Formula; Symmetry; System; expt.; Theory; Remark; Net moment [μB per atom]
Fe2 Ni1; Fm-3m; -; -; PBE; -; 2.15
Fe5 Ge2 Hf1 Sn2; Cm; (100) plane strained biaxially by +2%; -; PBE; -; 0.86
Cu1 Fe1 Se2; P3m1; -; -; PBEsol; -; 0.92
full-Heusler Ni₂MnSb; -; -; saturation moment per atom 0.8175 μB (low-temperature magnetization); PBE; -; 1.01
Ta3NbCo8; R3m; +3% biaxial strain in the (0001) plane; -; PBEsol; -; 0.26
Tl2OsBr6; Fm-3m; on the lattice of K2OsBr6; -; r2SCAN; -; 0.22
L12 PtNi3; Pm-3m; at 4 GPa; "PtNi3 (Cu3Au type (L1_2), ordered, Pm-3m) at ambient pressure: saturation moment per atom 0.38 μB (annealed, ordered; extrapolated to 0 K)"; PBEsol; -; 0.61
Ni4 Pt3; C2/m; FM; -; PBEsol; -; 0.57
CdCoO2; P-4m2; -; -; LDA; not the ground state; 0.75
Fe2 Ni1 Pt1; Pmmm; (010) plane strained biaxially by -1.6%; -; LAK; -; 1.74
O4 Ru1 Ti1; P2₁/c; at a pressure of 2.5 GPa; -; PBEsol; -; 0.07
Cu1 O6 Sn2 Zn1; R3; at a pressure of 16 GPa; -; PBE+D3; -; 0.10
Cr1 Mn1 P1 Sb1; P3m1; fixed CrMnPAs cell; -; PBEsol; -; 0.81
Br4 Co1 Cr3 S4; -; 2D form, uniaxial ε = -1.2% along the shortest lattice translation; -; PBEsol; -; 0.75
Br4 Fe1 Ni1; C2/m; fixed FeNiCl₄ cell; -; vdW-DF-cx; -; 1.00
Co1 Ni1 O3; R-3; (0001) plane strained biaxially by -1.5%; -; LDA; -; 0.00